Q: What does vdW-DF-C09 give for 4H-silicon carbide ((0001) biaxial strain, ε = +0.75%)?
A: The V/N is 10.7 A^3/atom.
In the lab, unstrained SiC (R3m) shows a volume of 10.35 Å³/atom (diffraction).

Task: estimate the PBE+D3(BJ) result for BiVSe4 (P-6m2) (+1.5% biaxial strain in the (0001) plane).
Answer: V/N 23.3 A^3/atom